{"formula": "tetragonal Tl2WCl6", "sg": "P4/mnc, tetragonal", "xc": "r2SCAN+U+rVV10", "computed smallest direct gap [eV]": 1.71}
{"formula": "orthorhombic Cs2ZnBrCl3", "sg": "P212121, orthorhombic", "xc": "HSEsol", "ΔEf [eV per atom]": -1.8}
{"formula": "orthorhombic K3Sc3Zr2O10", "sg": "Ama2, orthorhombic", "xc": "r2SCAN+rVV10", "computed bandgap energy [eV]": 4.8}
{"formula": "trigonal TaMnSb2", "sg": "P-3m1, trigonal", "xc": "DFT-r2SCAN", "ΔEf [eV per atom]": -0.1}
{"formula": "monoclinic Na2CdO2", "sg": "C2, monoclinic", "xc": "DFT-r2SCAN", "energy above the convex hull of competing phases [meV per atom]": 36}
{"formula": "Li4CaEuPb2", "sg": "P4/mmm", "xc": "r2SCAN+rVV10", "volume per atom [Å^3/atom]": 22}
{"formula": "MgHgS2", "sg": "I-42d", "xc": "DFT-r2SCAN", "calculated density [g/cc]": 4.97, "energy above the convex hull of competing phases [meV per atom]": 35, "E_coh per atom [eV per atom]": 2.93}
{"formula": "TlPbI3", "sg": "Cmcm", "xc": "r2SCAN+rVV10", "volume per atom [Å^3/atom]": 41, "experiment": "volume 40.81 Å³/atom (diffraction)"}
{"formula": "tetragonal La2MgO4", "sg": "I4/mmm, tetragonal", "xc": "DFT-r2SCAN", "ΔEf [eV per atom]": -3.3}
{"formula": "orthorhombic MnGeO3", "sg": "Fddd, orthorhombic", "xc": "r2SCAN+U", "ΔEf [eV per atom]": -1.9}
{"formula": "tetragonal V3O4", "sg": "I41/amd, tetragonal", "xc": "r2SCAN+U", "maximum altermagnetic spin splitting [eV]": 0.15, "mean altermagnetic band splitting [eV]": 0.033, "energy of the lowest non-altermagnetic order relative to the lowest altermagnetic order [meV per magnetic atom]": 2.5}
{"formula": "hexagonal EuAcBe2Si2", "sg": "P63/mmc, hexagonal", "xc": "DFT-r2SCAN", "maximum atomic magnetic moment μ_max [μB]": 6.80, "volume magnetization μ0M [T]": 0.74, "Fermi-level spin polarization magnitude [%]": 93, "energy advantage of parallel spin alignment over the best alternative arrangement [meV per magnetic atom]": 45}
{"formula": "monoclinic FeCrS3", "sg": "C2/m, monoclinic", "xc": "DFT-r2SCAN", "ΔEf [eV per atom]": -0.7}
{"formula": "orthorhombic TaRuOs", "sg": "Pnma, orthorhombic", "xc": "DFT-PBE", "calculated density [g/cc]": 16.93, "E_coh per atom [eV per atom]": 7.97, "total density of states (TDOS) at EF [per eV per atom]": 0.70}
{"formula": "orthorhombic CsYBeSe3", "sg": "Cmcm, orthorhombic", "xc": "DFT-HSE06", "volume per atom [Å^3/atom]": 29}
{"formula": "CH5PO", "sg": "C2/m", "xc": "r2SCAN+rVV10", "volume per atom [Å^3/atom]": 10}
{"formula": "monoclinic CaVF5", "sg": "C2/c, monoclinic", "case": "element: V", "xc": "r2SCAN+U+V (U and V by linear response)", "maximum local magnetic moment (r2SCAN+U+V) [μB]": 1.51}
{"formula": "monoclinic BaSrI3", "sg": "Cc, monoclinic", "xc": "r2SCAN+rVV10", "calculated density [g/cc]": 4.81, "E_coh per atom [eV per atom]": 3.52}
{"formula": "tetragonal Na3CoO4", "sg": "I-42m, tetragonal", "xc": "DFT-PBE", "computed bandgap energy [eV]": 0.6}
{"formula": "BaBiF6", "sg": "Cmme", "xc": "DFT-PBEsol", "volume per atom [Å^3/atom]": 16}
{"formula": "cubic Y2Co3Al", "sg": "P4332, cubic", "xc": "DFT-r2SCAN", "volume per atom [Å^3/atom]": 17}
{"formula": "tetragonal KCuMoS4", "sg": "I-4, tetragonal", "xc": "DFT-HSE06", "computed bandgap energy [eV]": 1.9}
{"formula": "orthorhombic PmRhBi", "sg": "Pnma, orthorhombic", "xc": "DFT-r2SCAN", "ΔEf [eV per atom]": -0.8}
{"formula": "tetragonal K2WBr6", "sg": "I4/m, tetragonal", "xc": "r2SCAN+U", "volume per atom [Å^3/atom]": 32}
{"formula": "cubic MnNbF6", "sg": "Fm-3m, cubic", "xc": "DFT-PBE", "calculated density [g/cc]": 3.13, "energy above the convex hull of competing phases [meV per atom]": 24, "E_coh per atom [eV per atom]": 4.98}
{"formula": "cubic Tl3NbTe4", "sg": "I-43m, cubic", "xc": "DFT-HSE06", "computed bandgap energy [eV]": 2.0}
{"formula": "EuMg(SO4)2", "sg": "P-3", "xc": "DFT-r2SCAN", "ΔEf [eV per atom]": -2.2}
{"formula": "rhombohedral KNiAsO4", "sg": "R-3, rhombohedral", "xc": "r2SCAN+rVV10", "ΔEf [eV per atom]": -1.6}
{"formula": "trigonal K3Sb4As3", "sg": "P-3, trigonal", "xc": "DFT-PBE", "volume per atom [Å^3/atom]": 43}
{"formula": "cubic Cs2AgEuCl6", "sg": "Fm-3m, cubic", "xc": "DFT-r2SCAN", "ΔEf [eV per atom]": -2.0}
{"formula": "tetragonal Na4Ca5Mn2Te9", "sg": "I4/mmm, tetragonal", "xc": "DFT-r2SCAN", "net magnetization [Bohr magnetons per atom]": 0.0}
{"formula": "monoclinic MoS2Br12", "sg": "C2/m, monoclinic", "xc": "r2SCAN+U+rVV10", "remark": "the magnetic order is undecided", "maximum atomic magnetic moment μ_max [μB]": 1.60, "volume magnetization μ0M [T]": 0.00, "energy advantage of parallel spin alignment over the best alternative arrangement [meV per magnetic atom]": -1}